DFT results

| crystal | space group | system | experiment | method | remark | result |
|---|---|---|---|---|---|---|
| CaTiB2O6 | R-3 | - | - | r2SCAN | - | rigidity modulus 66 GPa; E-modulus 169 GPa |
| copper cadmium selenide CuCd4Se5 | I-4 | - | - | r2SCAN | - | Allen-Dynes logarithmic average frequency ωln calculated with the r2SCAN functional 7.0 meV; λ⟨ω²⟩ (r2SCAN) 36 meV² |
| Rb2CdSnTe4 | I-42m | - | - | PBEsol, with HSE06's band energies | - | relative contribution of acoustic phonons to the resistivity for conduction electrons, to the nearest 5 per cent 10 %; τm (electrons) 18 fs; best-axis electron mobility from a full-matrix-element calculation 85 cm²/Vs; thermopower magnitude at an electron density of 10¹⁸ cm⁻³ from the same model 370 uV/K; electron density-of-states effective mass (HSE06) 0.38 m0; μe ⊥ c (tetragonal, trigonal or hexagonal) 79 cm²/Vs |
| calcium ruthenium oxide Ca4Ru6O19 | I23 | spin-restricted | - | r2SCAN | - | mass per unit volume 4.88 g/cm^3; cohesive energy 5.12 eV per atom; DOS at the Fermi level 0.697 per eV per atom |
| gallium aluminum nitride Ga3AlN4 | P3m1 | - | Ga3AlN4 (alloy, P63mc): band gap 3.95 eV (film, 106 nm, 300 K, spectroscopic ellipsometry) | HSE06 | - | calculated minimum direct energy gap 3.64 eV |
| Al2Hf5N3 | R-3m | (01-15) surface | - | r2SCAN | - | specific surface energy 1.83 J m-2 |
| mercury zinc telluride HgZnTe2 | P-4m2 | - | - | phonons at Γ and the response to a field (r²SCAN+rVV10) | - | low-frequency dielectric constant used as input to AMSET 16.2; effective polar-mode energy Epo 12 meV |
| barium lanthanum nickel oxide Ba2LaNi3O7 | Pmmm | - | - | r2SCAN | the magnetic order is undecided | total magnetic moment per atom 0.11 Bohr magnetons per atom |
| antifluorite Na2O | - | - | formation enthalpy -1.44 eV/atom (anti-fluorite, 298 K) | r²SCAN0 | - | formation energy from the elements -1.33 eV per atom |
| intermetallic YAgPb | P-62m | - | - | r2SCAN | - | mass per unit volume 9.08 g/cm^3; energy above the lowest-energy combination of other phases 19 meV/atom; cohesive energy 3.77 eV per atom; DOS at the Fermi level 0.13 per eV per atom |
| Pt5B2 | C2/m | (112) surface | - | r2SCAN | - | specific surface energy 1.07 J m-2 |
| PbTe2 | P-3m1 | - | - | optB86b-vdW | - | total magnetic moment per atom 0.00 Bohr magnetons per atom |
| BeCu2GeS4 | I-42m | - | - | ensemble Monte Carlo (on r²SCAN's valleys corrected by HSE06) | - | (v_peak − vd(2E_peak))/v_peak for electrons 8 %; peak electron drift velocity 0.97 10⁷ cm/s; field E at which electron vd reaches 90% of v_max 99 kV/cm; longitudinal electron mobility (∥ E, Monte Carlo) 240 cm²/Vs; electron ⟨E⟩ at 100 kV/cm 0.079 eV; transient electron drift velocity averaged over the initial 50 nm at 100 kV/cm 0.864 10⁷ cm/s |
| lead platinum oxide Pb2PtO4 | P42/mbc | - | Pb2PtO4 (Pbam): volume 16.30 Å³/atom (diffraction) | HSE06 | - | atomic volume 16.7 Å^3/atom |
| magnesium iron chromium oxide MgFe3Cr8O16 | P-4m2 | - | - | r²SCAN+U | - | mass per unit volume 4.87 g/cm^3; energy above the lowest-energy combination of other phases 0 meV/atom |
| lithium tin telluride LiSn4Te7 | P-3m1 | - | - | r²SCAN+rVV10 | - | mass per unit volume 6.28 g/cm^3; energy above the lowest-energy combination of other phases 18 meV/atom; cohesive energy 3.08 eV per atom; DOS at the Fermi level 0.29 per eV per atom |